| compound | symmetry | system | experimental value | theory | remark | highest zone-center phonon [cm⁻¹] |
|---|---|---|---|---|---|---|
| NbNBr | Pmn21 | - | - | SevenNet-0 (machine-learned potential) | without LO-TO splitting | 560 |
| In₂S₃ | R3̄c | +0.8% biaxial strain in the (0001) plane | unstrained In2S3 (tetragonal defect spinel, I41/amd): highest zone-centre phonon = 367 cm⁻¹ (Raman scattering) | BLYP | without LO-TO splitting | 290 |
| Al₂Ni | I4/mmm | - | - | PW91 | without LO-TO splitting | 450 |
| ordered Ge₀.₇₅Sn₀.₂₅ | C2/m | - | - | r2SCAN meta-GGA | without LO-TO splitting | 274 |